Benchmark for C3H10N2O2 (Pna21)

Volume. Calculations give 8.44 Å³/atom with r2SCAN+rVV10. Experiment gives 8.78 Å³/atom (100 K, diffraction).